{"compound": "LuN2O4Ti2Y", "space_group": "C2, monoclinic", "method": "AM05", "computed energy band gap [eV]": 1.40}
{"compound": "Al4AsN2P", "space_group": "I-42m, tetragonal", "method": "SG4", "computed energy band gap [eV]": 0.00}
{"compound": "alpha-B", "space_group": "R-3m", "system": "-2.4% biaxial strain in the (0001) plane", "method": "r2SCAN+D4", "computed energy band gap [eV]": 1.15, "experimental value": "unstrained B (β-rhombohedral, R-3m): band gap = 1.56 eV (intrinsic, approximate)"}
{"compound": "CuInLa2Si2", "space_group": "P-6m2, hexagonal", "system": "on the lattice of La2AgCuSi2", "method": "DFT-r2SCAN", "computed energy band gap [eV]": 0.00}
{"compound": "Zr3N4", "space_group": "R-3m", "method": "r2SCAN+SOC", "computed energy band gap [eV]": 1.38, "experimental value": "Zr3N4 (phase not stated): band gap = 2.2 eV (approximate value)"}
{"compound": "Sc2HfN", "space_group": "Immm", "method": "DFT-HSE06", "computed energy band gap [eV]": 0.00}
{"compound": "Cr2MnTe4", "space_group": "P-1, triclinic", "method": "AM05", "computed energy band gap [eV]": 0.00}
{"compound": "BaPtAu4", "space_group": "Cmmm", "system": "at 1 GPa", "method": "DFT-PBEsol", "computed energy band gap [eV]": 0.00}
{"compound": "PbCdSe2", "space_group": "R3m", "method": "B1WC", "computed energy band gap [eV]": 1.76}
{"compound": "TlCu3O2", "space_group": "P2", "system": "at 10 GPa", "method": "DFT-HSE06", "computed energy band gap [eV]": 0.00}
{"compound": "Ga6PSb5", "space_group": "Pmm2, orthorhombic", "method": "mBEEF", "computed energy band gap [eV]": 0.19}
{"compound": "GeHf3O8", "space_group": "I-42m, tetragonal", "method": "GAM", "computed energy band gap [eV]": 4.65}
{"compound": "GeZn", "space_group": "P-1, triclinic", "system": "on the lattice of AlGe", "method": "MS0", "computed energy band gap [eV]": 0.00}
{"compound": "CN2Nb2Zr", "space_group": "I4mm, tetragonal", "method": "DFT-HSE06", "computed energy band gap [eV]": 0.00}
{"compound": "M'-lutetium orthotantalate", "method": "DFT-HSE06", "computed energy band gap [eV]": 5.67}
{"compound": "Ba3Lu4O9", "space_group": "R3", "method": "DFT-HSE06", "computed energy band gap [eV]": 5.01, "experimental value": "band gap = 5.64 eV (powder, diffuse reflectance)"}
{"compound": "AlB4N5", "space_group": "I-4, tetragonal", "system": "at 6 GPa", "method": "DFT-HSE06", "computed energy band gap [eV]": 5.40}
{"compound": "rock-salt thallous chloride", "method": "PBE0", "computed energy band gap [eV]": 3.65, "experimental value": "TlCl (CsCl structure, Pm-3m): band gap = 3.25 eV (4.2 K, indirect, X6+ to R6-)"}
{"compound": "SrB2HfO6", "space_group": "R-3c", "method": "DD-PBE0", "computed energy band gap [eV]": 8.55}
{"compound": "NbCo2Ni", "space_group": "P4/mmm", "method": "WC", "computed energy band gap [eV]": 0.00}
{"compound": "Fe3Zn", "space_group": "Cmmm, orthorhombic", "method": "DFT-HSE06", "computed energy band gap [eV]": 0.00}
{"compound": "Pt3Sc4", "space_group": "R-3m, rhombohedral", "method": "DFT-PBEsol", "computed energy band gap [eV]": 0.00}
{"compound": "Cs2PdCuCl6", "space_group": "I4/mmm", "method": "MGGAC", "computed energy band gap [eV]": 0.00}
{"compound": "AuCa3Pt2", "space_group": "P4/mmm, tetragonal", "method": "vdW-DF", "computed energy band gap [eV]": 0.00}
{"compound": "zinc-blende gallium(III) antimonide", "space_group": "F-43m, cubic", "system": "at 3 GPa", "method": "B3PW91", "computed energy band gap [eV]": 1.37, "experimental value": "GaSb (sphalerite, F-43m) at ambient pressure: band gap = 0.7 eV"}
{"compound": "AsCo2SiY", "space_group": "I4mm, tetragonal", "system": "on the lattice of YCo2SiP", "method": "DFT-HSE06", "computed energy band gap [eV]": 0.00}
{"compound": "AuCaSbSr", "space_group": "F-43m, cubic", "system": "+1.5% uniaxial strain along [100]", "method": "DD-r2SCANH", "computed energy band gap [eV]": 0.79}
{"compound": "SrTa2O6", "space_group": "C2/m", "method": "DFT-HSE06", "computed energy band gap [eV]": 5.83, "experimental value": "SrTa2O6 (Pnma): band gap = 4.4 eV (powder, diffuse-reflection absorption spectroscopy)"}
{"compound": "Ag5In", "space_group": "P-62m, hexagonal", "method": "DFT-HSE06", "computed energy band gap [eV]": 0.00}
{"compound": "HgGa4P4Se", "space_group": "R3m", "method": "r2SCAN+D3(BJ)", "computed energy band gap [eV]": 1.28}
{"compound": "PdAuNiSn2", "space_group": "P3m1", "system": "+0.5% biaxial strain in the (10-10) plane", "method": "DFT-HSE06", "computed energy band gap [eV]": 0.00}
{"compound": "PbGe4", "space_group": "R3m", "method": "DFT-HSE06", "computed energy band gap [eV]": 0.00}